Computed values

crystal & space group & system & functional & remark & result & experiment \\
\hline
orthorhombic CdHg$_{4}$Se$_{5}$ & No. 44 & - & Stillinger-Weber (force field) & - & softest optical mode frequency at q = 0 (negative if unstable) 41.01 cm⁻¹ & - \\
tetragonal Si$_{5}$C & No. 119 & at a pressure of 2.5 GPa & r²SCAN & - & unit-cell edge length a 3.553 angstrom; lattice constant c 15.33 angstrom; density ρ 2.616 g/cm^3; average distance from each atom to its closest neighbor 2.152 angstrom; minimum first-shell distance around Si 2.033 angstrom; longest center-to-vertex distance in the Si coordination polyhedron 2.281 angstrom & - \\
orthorhombic GaAl$_{3}$PAs$_{3}$ & No. 38 & biaxial ε$_{∥}$ = +1.5%, (001) plane & HSE06 & - & calculated bandgap energy 1.84 eV & - \\
wolframite-type magnesium tungstate & No. 13 & +1.6% biaxial (001) strain at constant perpendicular cell length & HSE06 & - & calculated bandgap energy 4.82 eV & unstrained MgWO4 (P2/c): band gap 4.95 eV (77 K, excitation threshold of thermally stimulated luminescence) \\
monoclinic MgAgAl$_{4}$ & No. 12 & - & MACE-MPA-0 (machine-learned potential) & without LO-TO splitting & highest optical phonon frequency at Γ 257 cm⁻¹ & - \\
Au2CrO2 & P-3m1 & +1% biaxial strain in the (0001) plane & HISS & - & cell volume per atom 13.2 Å³/atom & - \\
rhombohedral InB$_{3}$N$_{3}$P & No. 160 & - & GW (G0W0@HSE06) & - & calculated bandgap energy 1.42 eV & - \\
Ti2ZnSn & P4/mmm & - & PBEsol & - & density of electronic states g(E) within roughly 0.2 eV on either side of the Fermi level 0.989 states/eV per atom; mean magnitude of the group velocity on the Fermi surface 2.666 10⁵ m/s; Hill-averaged shear modulus G$_{H}$ 43.11 GPa; E$_{VRH}$ 114.8 GPa; elastic stiffness coefficient c$_{11}$ 182.4 GPa; elastic stiffness coefficient c$_{12}$ 82.01 GPa & - \\
trigonal bismuth sulfochloride & No. 156 & - & r²SCAN+D3(BJ) & - & softest optical mode frequency at q = 0 (negative if unstable) 97.87 cm⁻¹ & - \\
orthorhombic MoCuAl & No. 74 & - & PBEsol & - & density of electronic states g(E) within roughly 0.2 eV on either side of the Fermi level 0.462 states/eV per atom; Hill-averaged shear modulus G$_{H}$ 113.9 GPa; E$_{VRH}$ 286.4 GPa; ħω_p (directional average) 3.306 eV; direction-averaged resistivity scaling figure of merit (ρ$_{0λ}$) 17.41 10⁻¹⁶ Ω m²; VRH Poisson's ratio 0.258 & - \\
monoclinic Ga$_{2}$Al$_{2}$NP$_{3}$ & No. 5 & - & GFN1-xTB (tight binding) & - & Debye characteristic temperature from elastic data 435.5 K & - \\
triclinic ZnCd$_{3}$As$_{4}$P$_{4}$ & No. 1 & - & PBEsol & - & cell volume per atom 22.1 Å³/atom & - \\
orthorhombic Si$_{3}$Ni$_{2}$ & No. 71 & in the Al$_{3}$Ni$_{2}$ lattice & PET-OMat-S (machine-learned potential) & without LO-TO splitting & highest optical phonon frequency at Γ 270 cm⁻¹ & - \\
hexagonal CsPbCO$_{3}$F & No. 187 & biaxial ε$_{∥}$ = +1.5%, (0001) plane & HSE06 & - & ε$_{zz}$ (z normal to the (0001) plane) -1.039 % & - \\
rhombohedral Au$_{4}$SiP & No. 166 & - & r²SCAN & - & cell volume per atom 18.2 Å³/atom & - \\
L12 NbRu$_{3}$ & - & - & LDA & - & softest optical mode frequency at q = 0 (negative if unstable) 147.9 cm⁻¹ & - \\